- GeSi3(11-20) slab (#156), film thickness: 7.7 Å, termination: H: HSE06@PBE ionisation energy 5.21 eV
- CaCl2(111) slab (#225), 15.3 Å thick film: DFT (PBE) (remark: doubtful: it includes the strain energy of another functional's geometry) surface energy γ 0.13 J/m2
- Mg4TeSe3 (R3m), (11-20) surface, 6.5 Å film: hybrid DFT (HSE06) calculated minimum direct band gap 3.175 eV
- MgHg4S5 (#160): DFT (PBE) K0 51 GPa
- Au4Ag(10-11) slab (#166), 7.4 Å thick film: DFT (PBEsol) average nearest-neighbour interatomic distance 2.797 Å, film thickness measured between the outermost atomic centers 6.706 Å, shortest nearest-neighbor distance 2.787 Å
- MgAl2H8 (#164), two-dimensional (2D) nanosheet, N = 3 layers: SevenNet-0+D3(BJ) (machine-learned potential) energy of cleavage 0.39 J/m2
- NbW2Mo (Cmm2): DFT (r2SCAN) density of electronic states g(E) within roughly 0.2 eV on either side of the Fermi level 0.386 states/eV per atom, ⟨vF⟩ 7.572 10⁵ m/s
- wurtzite ZnO (P63mc), (10-10) surface, 11.4 Å film: DFT (PBE) EA 4.92 eV [observed: electron affinity = 4.6 eV ((10-10) face)]
- NiCuAl (#156): EAM (force field) (remark: doubtful: it relaxed to a cell whose proportions differ from the given one's by over 8%) average volume per atom 13.1 Å3/atom
- HfTiGeSi3(100) slab (#5), 4.3 Å thick film: DFT (PBE) work function Φ 4.19 eV
- SiHfO4 (P4/nbm): DFT (PBEsol) average volume per atom 9.5 Å3/atom [observed: SiHfO4 (I41/amd): volume = 10.73 Å³/atom (diffraction)]
- In4AlP5 (#8), V(P)× center (site 1 of 5), cell size N_atoms = 30: DFT (PBEsol) (remark: doubtful: the moment doesn't fit the electron count, so bands are partly filled on this k-mesh) total spin moment ms of the cell 0.500 μ_B, maximum spin magnetic moment on a single atom 0.054 μ_B
- CoSn2(101) slab (#140), 8.2 Å thick film: DFT (PBE) (remark: doubtful: it includes the strain energy of another functional's geometry) surface energy γ 0.59 J/m2
- PVO4(100) slab (#82), 10.5 Å thick film: DFT (PBE) average nearest-neighbour interatomic distance 1.604 Å, film thickness measured between the outermost atomic centers 9.755 Å, shortest nearest-neighbor distance 1.466 Å
- Sb4SeTe5 (#12), two-dimensional (2D) nanosheet, number of layers: 1: PBE+D3(BJ) energy of cleavage 0.46 J/m2
- V3B4(100) slab (#71), 4.4 Å thick film: DFT (r2SCAN) density of electronic states g(E) within roughly 0.2 eV on either side of the Fermi level 0.519 states/eV per atom
- PbSi2 (#156): PET-OMat-S (machine-learned potential) average volume per atom 27.0 Å3/atom
- ScGeBiTe4 (R3m): rev-vdW-DF2 average volume per atom 30.5 Å3/atom
- Mg2AlNbO6 (#146): DFT (PBE) lattice parameter along the a axis 5.088 Å, unit cell dimension c 13.99 Å
- stannite Cu2HgGeS4 (I-42m), neutral Ge-on-Hg antisite, under +1.5% of biaxial strain in the (001) plane, 32-atom cell, from the pure elements: DFT (PBEsol) defect formation enthalpy ΔHf 0.62 eV
- RhB (P63/mmc): DFT (PBEsol) E_form -0.40 eV per atom
- SrTiO3 (#123), substitutional vanadium on the Ti site, 16.7% V-doped, under +1.5% (001) epitaxial strain: DFT (r2SCAN) total spin moment ms of the cell 1 μ_B, maximum spin magnetic moment on a single atom 0.707 μ_B
- CoTe2, (010)-oriented film, ~9 Å thick: DFT (PBE) density of electronic states g(E) within roughly 0.2 eV on either side of the Fermi level 0.755 states/eV per atom, spin polarization ratio near the Fermi energy -3.21 %, maximum spin magnetic moment on a single atom 0.065 μ_B
- WMoSi2(10-10) slab (#164), 10.7 Å thick film: r2SCAN+rVV10 work function Φ 4.70 eV